{"formula": "Ba2Pt2Pd2As3", "sg": "I-4m2", "case": "on the lattice of Ba2Pt2Pd2P3", "xc": "DFT (r2SCAN)", "bulk elastic modulus [GPa]": 141}
{"formula": "RbHgNO3Cl2", "sg": "P6_3/mmc, No. 194", "xc": "DFT (PBEsol)", "ΔH_f [eV atom⁻¹]": -0.94}
{"formula": "iron monoboride (FeB)", "sg": "Pnma, No. 62", "case": "AFM stacking of FM (010) layers", "xc": "DFT (PBEsol)", "average DOS within approximately ±0.2 eV of the Fermi level [states/eV per atom]": 0.907, "maximum spin magnetic moment on a single atom [Bohr magnetons]": 0.971, "E − E_FM (reference started ferromagnetic) [meV per Fe atom]": 59.11, "expt.": "FeB (Pnma): ordered moment 1.1 μB (for Fe, 4 K, magnetisation)"}
{"formula": "Al3Se2S", "sg": "C2/m, No. 12", "case": "ordered C2/m structure", "xc": "DFT (PBEsol)", "average DOS within approximately ±0.4 eV of the Fermi level [states/eV per atom]": 0.403, "relative energy vs. Immm ordering [meV/atom]": 1.000}
{"formula": "Sr3WS6", "sg": "C2/m", "xc": "hybrid DFT (HSE06)", "threshold energy for strong absorption (10 per micrometer) [eV]": 1.437, "optical reflectivity at a wavelength of 589 nm [%]": 43.07, "index of refraction at 589 nm": 2.820, "extinction coefficient at 589 nm": 2.285, "index of refraction at 193 nm": 2.303, "extinction coefficient at 193 nm": 1.239}
{"formula": "VCu3", "sg": "P6_3/mmc, No. 194", "xc": "DFT (PBEsol)", "remark": "not the ground state", "ν_VRH": 0.334, "speed of sound (longitudinal, polycrystalline) [km s⁻¹]": 5.415, "polycrystalline transverse sound velocity [km s⁻¹]": 2.705, "Debye temperature from elastic constants [K]": 394.7}
{"formula": "CaMn2O5", "sg": "Pmmn, No. 59", "case": "under uniaxial strain of +3% in the [001] direction", "xc": "DFT (PBEsol)", "net magnetization [μB/atom]": 0.00}
{"formula": "CrB-type yttrium monosilicide", "xc": "hybrid DFT (HSE06)", "average DOS within approximately ±0.2 eV of the Fermi level [states/eV per atom]": 0.397, "average Fermi velocity [10⁵ m/s]": 5.938}
{"formula": "VNbO4", "sg": "P2_1/m, No. 11", "xc": "hybrid DFT (HSE06)", "net magnetization [μB/atom]": 0.33}
{"formula": "Pd2Cd", "sg": "C2/m, No. 12", "xc": "hybrid DFT (HSE06)", "lowest optical-branch frequency at the BZ center (negative for an imaginary mode) [cm⁻¹]": 88.77}
{"formula": "CsRbPdSi2", "sg": "P3m1, No. 156", "xc": "hybrid DFT (HSE06)", "calculated VBM–CBM gap [eV]": 0.96}
{"formula": "LuNi5", "sg": "P6/mmm", "case": "+3% uniaxial strain along [0001]", "xc": "hybrid DFT (HSE06)", "remark": "doubtful: the run may have ended in a false, metastable or unconverged electronic or spin state", "average DOS within approximately ±0.2 eV of the Fermi level [states/eV per atom]": 0.348, "electron spin polarization in an energy window around E_F [%]": -29.95, "maximum spin magnetic moment on a single atom [Bohr magnetons]": 0.852}
{"formula": "Co2Cu5Al", "sg": "R-3m", "xc": "DFT (r2SCAN)", "net magnetization [μB/atom]": 0.45}
{"formula": "ScTiRu6B", "sg": "P4/nmm, No. 129", "xc": "DFT (LDA)", "average DOS within approximately ±0.4 eV of the Fermi level [states/eV per atom]": 1.200}
{"formula": "Cd2Hg4S3Se3", "sg": "P3m1", "xc": "DFT (PBEsol)", "Hill shear modulus [GPa]": 15.13, "E_VRH [GPa]": 41.59, "C11 [GPa]": 77.24, "C12 [GPa]": 48.62, "C13 [GPa]": 39.73, "C33 [GPa]": 87.31}
{"formula": "AlGaWO6", "sg": "P-31c, No. 163", "xc": "DFT (r2SCAN)", "harmonic mean of the directional hole effective masses [m_0]": 1.042, "Hill shear modulus [GPa]": 115.6, "E_VRH [GPa]": 295.3, "C11 [GPa]": 407.9, "C12 [GPa]": 172.6}
{"formula": "ordered Mg0.5Zn0.5Se", "sg": "P3m1, No. 156", "case": "under uniaxial strain of +4.5% in the [0001] direction", "xc": "PET-MAD-S 1.6+D3(BJ) (machine-learned potential)", "strain energy per atom [meV/atom]": 13.00, "uniaxial tensile stress (negative in compression) [GPa]": 3.868}
{"formula": "NbPdNO", "sg": "P4/nmm", "xc": "hybrid DFT (HSE06)", "lowest optical-branch frequency at the BZ center (negative for an imaginary mode) [cm⁻¹]": -401.8}
{"formula": "ZrNb2Ti3Ge2Si", "sg": "Amm2, No. 38", "case": "+2.4% biaxial strain in (010), no Poisson relaxation", "xc": "DFT (r2SCAN)", "average DOS within approximately ±0.2 eV of the Fermi level [states/eV per atom]": 0.323, "strain energy per atom [meV/atom]": 20.41, "avg. in-plane stress (+ = tension) [GPa]": 7.905}
{"formula": "C7H5BrO2", "sg": "P2_1, No. 4", "xc": "DD-r²SCANH", "calculated VBM–CBM gap [eV]": 4.49}
{"formula": "Mn2Ru3Pt2Ni3", "sg": "P4/mmm, No. 123", "xc": "DFT (r2SCAN)", "remark": "doubtful", "C13 [GPa]": 173.8, "C33 [GPa]": 299.8, "C44 [GPa]": 127.9, "maximum spin magnetic moment on a single atom [Bohr magnetons]": 3.929, "ν_VRH": 0.293, "speed of sound (longitudinal, polycrystalline) [km s⁻¹]": 5.404}
{"formula": "LiZnCdGaSe4", "sg": "I-4", "case": "+2.25% biaxial strain in the (110) plane", "xc": "DFT (PBEsol)", "volume [Å³ per atom]": 24.7}
{"formula": "cesium fluorosilicate (Cs2SiF6)", "sg": "Fm-3m, No. 225", "xc": "GW (G₀W₀@PBE)", "calculated smallest direct gap [eV]": 11.03}
{"formula": "Ru3Ge", "sg": "P63/mmc", "case": "on the lattice of Fe3Ge", "xc": "WC", "average DOS within approximately ±0.2 eV of the Fermi level [states/eV per atom]": 1.474}